Calculated properties

At the LDA level, Hf2WPd [P4/mmm] (+3% uniaxial strain along [110]) shows a density of states N(E) averaged over approximately EF ± 0.2 eV of 0.718 states/eV per atom and an average Fermi velocity of 4.065 10⁵ m/s.
In experiments on TaGe1.5Si0.5 (alloy), the band gap is 0 eV (metallic, no gap). At the HISS+SOC level, Ta2SiGe3 [Cm] shows a calculated Eg of 0.0 eV.
At the r²SCAN+SOC level, KGdTe2 [R-3m] (+0.8% uniaxial strain along [0001]) shows a total magnetic moment per atom of 1.7 μB/atom.
At the AM05 level, BaAgPO4 [I-4] shows a directional harmonic mean hole mass ⟨1/mh*⟩⁻¹ of 6.080 m_e.
At the TASK level, InAsO4 [I-4] shows a calculated Eg^dir of 5.100 eV.
At the MACE-MPA-0 (machine-learned potential) level, AuInS2 [R-3m] shows a compression modulus of 63 GPa.
According to PBEsol, RbTaS3 [Amm2] has a highest Gamma-point phonon wavenumber of the calculated cell of 482.6 cm⁻¹.
According to HISS, Cs5H4F [C2/m] (remark: doubtful) has an electron effective mass of 0.57 m_e.
At the optB88-vdW level, Cu3Ga [Pm-3m] shows a density of states N(E) averaged over approximately EF ± 0.2 eV of 0.300 states/eV per atom and an average Fermi velocity of 10.70 10⁵ m/s.
According to optB88-vdW, HgIn4P4S [R3m] (remark: doubtful: it includes the strain energy of another functional's geometry) has a ΔHf of -0.2 eV atom⁻¹.
As measured, YTaN2O (alloy, Pnma) has a band gap of 2.1 eV (diffuse reflectance). According to HSE06, YTaN2O [Pmc21] has a calculated Eg of 2.5 eV.
At the WC level, FeCoSn4 [I422] (remark: doubtful: it includes the strain energy of another functional's geometry) shows a ΔHf of -0.1 eV atom⁻¹.
According to PBEsol, CaZrGeO5 [C2/c] (+0.8% biaxial strain in the (001) plane) has an εs of 27.
According to r2SCAN, MnZn3Te4 [P-42m] (-0.8% biaxial strain in the (110) plane) has an atomic volume of 29 Å^3/atom.
According to r²SCAN+D3(BJ), OsNO2F6 [Cmmm] (at 6 GPa) (remark: doubtful: differences from other cells or methods may come from unequal k-meshes, smearings or other settings) has a largest local spin magnetic moment μ_spin of 1.637 μB.
At the PET-OMat-S (machine-learned potential) level, Pd4PtAg4 [I4/mmm] (-2% uniaxial strain along [001]) (remark: without LO-TO splitting) shows a maximum zone-center phonon frequency (no LO-TO splitting) of 166 cm⁻¹.
According to r2SCAN, Ba2CaSnSeS3 [Pm] has a ΔHf of -1.9 eV atom⁻¹.
At the PBEsol level, Pt2Mg3In [Pn-3m] shows a ΔHf of -0.6 eV atom⁻¹.
At the PBEsol level, La2CuSi [Fm-3m] shows a density of states N(E) averaged over approximately EF ± 0.2 eV of 0.863 states/eV per atom, an average Fermi velocity of 2.865 10⁵ m/s, a GH of 20.74 GPa, a Hill Young's modulus EH of 56.18 GPa, a C11 of 85.44 GPa and a C12 of 53.63 GPa.
According to LDA, BeGaAlSe4 [I-4] has a calculated Eg of 1.8 eV.
At the rVV10 level, Hf2SnS4Se2 [Cm] shows a GH of 18.37 GPa, a Hill Young's modulus EH of 46.81 GPa and a Hill-averaged Poisson ratio of 0.274.
According to r2SCAN, FePt2Ni [P4/mmm] (-0.5% biaxial strain in the (001) plane) has a total magnetic moment per atom of 1.3 μB/atom.
At the LDA (VWN) level, Sc2PbSnO6 [R3] shows a calculated Eg^dir of 2.322 eV.
At the SCAN level, Fr2MgZnI6 [P-3m1] shows a ΔHf of -1.4 eV atom⁻¹.